First-principles data

HSE06 gives CsCaP in P4/nmm ((001) in-plane biaxial strain of +0.5%) a calculated minimum direct energy gap of 2.652 eV.

ωB97X gives K2TlTaSe4 in I-42m a calculated minimum direct energy gap of 7.384 eV.

GLLB-SC gives sinoite (Si2N2O) ((001) in-plane biaxial strain of +3%) a calculated minimum direct energy gap of 7.587 eV.

revPBE0 predicts that CaAgSeCl in R-3m ((0001) in-plane biaxial strain of +3%) has a calculated minimum direct energy gap of 3.346 eV.

TASK gives SrMg2P2 in P-3m1 a calculated minimum direct energy gap of 3.329 eV.

ωB97X predicts that Bi3SbS3Te3 in Pm (-1.6% uniaxial strain along [010]) has a calculated minimum direct energy gap of 4.802 eV.

ωB97X gives GeSi5C6 in P3m1 (on the lattice of SnSi5C6) a calculated minimum direct energy gap of 9.182 eV.

HSE12 predicts that YRhS in F-43m has a calculated minimum direct energy gap of 0.550 eV.

r2SCAN predicts that SiGe7 in P-4m2 has a calculated minimum direct energy gap of 0.757 eV.

PBEsol+D3(BJ) predicts that Rb5BrI4 in I4/mmm has a calculated minimum direct energy gap of 4.017 eV.

PBEsol+SOC predicts that defect chalcopyrite MgGa2Se4 (at the lattice parameters of MgAl2Se4) has a calculated minimum direct energy gap of 1.725 eV. When unstrained MgGa2Se4 (defect chalcopyrite-like, tetragonal, I-4) is measured, the band gap is 2.96 eV (powder, 300 K, UV-Vis-NIR diffuse reflectance).

B1WC predicts that Mg2Pb2Se3Te in Cm has a calculated minimum direct energy gap of 2.104 eV.

HSE06 predicts that Cu2Se in Pn-3m has a calculated minimum direct energy gap of 2.837 eV. When Cu2Se (fluorite, Fm-3m) is measured, the band gap is 1.2 eV (300 K, direct, uncertain).

HSE06 gives InAl3As2Sb2 in R3m (at 1.5 GPa) a calculated minimum direct energy gap of 1.192 eV.

HISS gives Be4SO3 in Amm2 (-2% biaxial strain in the (001) plane) a calculated minimum direct energy gap of 4.778 eV.

r2SCAN gives AlB5P5As in Pm (+2% uniaxial strain along [010]) a calculated minimum direct energy gap of 0.425 eV.

r2SCAN+rVV10 gives Na2PbCdCl6 in R3 (+1.5% uniaxial strain along [1-100], other dimensions held) a calculated minimum direct energy gap of 4.161 eV.

HISS predicts that W2TiMoTe8 in P-6m2 (remark: doubtful) has a calculated minimum direct energy gap of 1.003 eV.

PBEsol+D3 gives Ba3CaO4 in Cmmm a calculated minimum direct energy gap of 1.635 eV.

optB88-vdW gives SrAlInSnO6 in R3 ((11-20) in-plane biaxial strain of +1%) a calculated minimum direct energy gap of 2.895 eV.

HSE06 predicts that BaCaZr2O6 in Imm2 has a calculated minimum direct energy gap of 5.331 eV.

r2SCAN+D3(BJ) gives α-Bi2SeO5 ((100) in-plane biaxial strain of +0.8%) a calculated minimum direct energy gap of 3.413 eV.

PBEsol0 gives rhombohedral BiFeO3 in R3c a calculated minimum direct energy gap of 4.319 eV and a maximum atom-resolved spin moment of 4.042 μ_B. As measured, it has an ordered moment of 3.9 μB (for Fe, give or take 0.2, including the spin that spreads onto neighbouring oxygen, at 5 K, by inelastic neutron scattering, on a single crystal).

HSE06 gives Zn6HgSe3Te4 in R3m a calculated minimum direct energy gap of 0.616 eV and an orientationally averaged effective hole mass (harmonic average) of 0.286 m_e.